Simulation summary

At the HSE06 level, CuInGaTe4 [P222] shows a DOS within ~0.2 eV of EF of 0.437 states/eV per atom. At the PBE0-1/3 level, Cu2HgGeS3Se [Cm] shows a calculated E_gap of 2.36 eV. According to r2SCAN, ScRhIn5 [P4/mmm] (+1% uniaxial strain along [100], other dimensions held) has an average nearest-neighbor distance of 2.856 angstrom, a shortest In nearest-neighbour distance of 2.735 angstrom and a distance from indium to the furthest atom in its first coordination sphere of 3.252 angstrom. According to HISS, B19 WIr [Pmma] ([001], [100] shear strain component = +2.25%) has a calculated E_gap of 0.00 eV. At the r2SCAN level, Nb2MoO8 [Cmm2] shows an average electron effective mass of 1.53 m_e. At the PBEsol level, FeCo4Ga3 [Pmmm] shows a formation energy per atom of -0.25 eV atom⁻¹. At the MACE-MPA-0 (machine-learned potential) level, Zr2VNi4Si4 [Imm2] shows a formation energy per atom of -0.76 eV atom⁻¹. At the PBEsol level, Ga2NAs [R3m] (+0.8% (0001) biaxial strain) shows a volume of 16.9 A^3/atom. According to r2SCAN, YCdAsO [P4/nmm] (lattice fixed to that of YZnAsO) has a compression modulus of 116 GPa. According to PBEsol, Zr2Si5C7 [R3m] has a formation energy per atom of -0.06 eV atom⁻¹. According to PBEsol, ordered Sn3.5Si2.5C [R3m] has a formation energy per atom of 0.46 eV atom⁻¹. At the PET-OMat-S (machine-learned potential) level, HfNbSe4 [P-3m1] (remark: doubtful: it includes the strain energy of another functional's geometry) shows a formation energy per atom of -1.04 eV atom⁻¹. At the r2SCAN level, Cd5SSe3Te [R3m] shows a ρ_calc of 6.784 g cm⁻³, an average nearest-neighbor distance of 2.837 angstrom, a lattice constant a of 4.036 angstrom, a c-axis length of 49.89 angstrom and an average Cd-site bond length (6 nearest neighbors) of 2.865 angstrom. According to HSE12, HfAuZn4 [P6/mmm] (-2.4% uniaxial deformation along [0001]) has a calculated E_gap of 0.00 eV. According to PBEsol, CeCoSb2 [P4/nmm] (↑↑↓↓ spin order) has a largest atomic spin magnetic moment of 0.793 μ_B, an E − E(parallel-spin start) of 61.67 meV per Co atom and a DOS within ~0.4 eV of EF of 1.847 states/eV per atom. When unstrained MgCu2SiS4 (orthorhombic, Pmn21) is measured, the band gap is 3.2 eV. At the r²SCAN0 level, wurtzite-stannite MgCu2SiS4 (+0.5% (001) biaxial strain) shows a calculated smallest direct gap of 4.049 eV. At the rSCAN level, In4PAs2Sb [I-4] (remark: doubtful: it includes the strain energy of another functional's geometry) shows a formation energy per atom of -0.33 eV atom⁻¹. According to r2SCAN, Cu3AuS2 [R32] (+3% uniaxial deformation along [0001]) has a volume of 19.2 A^3/atom. According to PET-OMAD-S (machine-learned potential), Sr4Mg4SnGe3 [Pm] (remark: without LO-TO splitting) has a highest optical phonon frequency at Γ of 242 cm-1. At the HSE06 level, RbAuC2 [P42/mmc] (remark: doubtful: two programs disagree under PBEsol) shows an average Au-site bond length (2 nearest neighbors) of 1.973 angstrom. At the LDA level, MgSn2O3 [P4mm] (remark: doubtful: it includes the strain energy of another functional's geometry) shows a formation energy per atom of -1.92 eV atom⁻¹. In the lab, CBr4 (C2/c) at ambient pressure shows a volume of 31.88 Å³/atom (diffraction). At the HSE06+D3 level, carbon tetrabromide (CBr4) [I-42m] (at p = 1 GPa) shows a volume of 28.8 A^3/atom. According to HSE06, Zr2TiV6Mn3 [Immm] (+0.5% uniaxial deformation along [001]) has a volume of 14.1 A^3/atom. As measured, SiSe2 (Ibam) has a volume of 28.28 Å³/atom (diffraction). According to r2SCAN, silicon diselenide (SiSe2) [C2/c] has a volume of 26.1 A^3/atom. At the LDA level, C6H12Se2 [P-1] (at 2 GPa) shows a calculated smallest direct gap of 1.766 eV. When MgSe (zincblende, F-43m) is measured, the band gap is 4.0 eV. According to B1WC, NiAs-type magnesium selenide has a calculated smallest direct gap of 3.493 eV. According to r2SCAN, K7Au5Sb4O16 [P2] (lattice fixed to that of K7Ag5Sb4O16) has an average electron effective mass of 0.56 m_e. In the lab, FeS (P-62c) shows a volume of 15.09 Å³/atom (diffraction). At the r2SCAN level, ferrous sulfide (FeS) [P63/mmc] (remark: doubtful: a missing or small moment may come from starting with too little spin, or none) shows a volume of 12.2 A^3/atom. According to HSE06, Ga4NP2Sb [P3m1] has a DOS within ~0.2 eV of EF of 0.077 states/eV per atom. According to LDA, manganese ditelluride (MnTe2) [R-3m] (-1.6% (0001) biaxial strain) has a magnetic moment per atom of 0.92 μ_B/atom. According to PBEsol, Mo4IrRhNi2 [P4/mmm] has a compression modulus of 288 GPa. At the HSE06 level, InB5P3As3 [Cm] (remark: doubtful: it includes the strain energy of another functional's geometry) shows a formation energy per atom of -0.06 eV atom⁻¹.